Computed values

| compound | space group | case | theory | remark | result | observed |
|---|---|---|---|---|---|---|
| orthorhombic Mn2GaAl intermetallic | Pmmm, no. 47 | spins alternating (100) planes | DFT (LDA) | - | net magnetic moment 0.00 μB/atom | - |
| HfO2 | P-3m1 | - | GW (G0W0@PBE) | - | theoretical band gap 6.32 eV | HfO2 (amorphous): band gap = 5.7 eV (electron energy loss spectroscopy) |
| orthorhombic titanium zirconium niobium nitride (TiZr2NbN4) | Cmmm, no. 65 | - | DFT-PBE | - | density of states within about 0.2 eV of the Fermi level 0.429 states/eV per atom | - |
| triclinic Sb4SeTe5 | P1, no. 1 | - | rev-vdW-DF2 | doubtful: it includes the strain energy of another functional's geometry | formation energy -0.12 eV/atom | - |
| Co2Ni3Si10 | R-3m | -1.6% biaxial strain in the (0001) plane | DFT-PBEsol | - | strain normal to the (0001) plane 1.077 % | - |
| tetragonal K2Ca2AsP | P4mm, no. 99 | - | MACE-MPA-0 (machine-learned potential) | - | lowest optical phonon at the zone centre (negative if imaginary) 52.53 cm⁻¹ | - |
| trigonal YAl4BN6 | P3m1, no. 156 | at 12 GPa | DFT-PBE | - | lattice constant a 3.079 Å; lattice constant c 15.17 Å; density 3.889 g/cm³; mean distance to the nearest neighbour 1.822 Å; shortest distance from B to its first shell of neighbours 1.494 Å; longest distance from B to its first shell of neighbours 1.494 Å | - |
| tetragonal gallium aluminum arsenide (GaAlAs2) | P-4m2, no. 115 | - | PET-OMAD-S (machine-learned potential) | - | volume 22.8 Å³/atom | - |
| hexagonal lutetium lanthanum iridium boride (LuLaIr6B4) | P6/mmm, no. 191 | - | PET-OMAD-S (machine-learned potential) | - | formation energy -0.62 eV/atom | - |
| BaZrS3 | P63/mmc | - | PW91 | - | theoretical band gap 0.00 eV | BaZrS3 (distorted perovskite, Pnma): band gap = 1.85 eV (ceramic, optical measurement) |
| GaAl3O6 | Cm | -1% uniaxial strain along [100] | DFT-PBE | - | mean electron effective mass 0.35 m_e | - |
| tetragonal KScN2I2 | P4/mbm, no. 127 | - | optB86b-vdW | doubtful: it includes the strain energy of another functional's geometry | formation energy -1.11 eV/atom | - |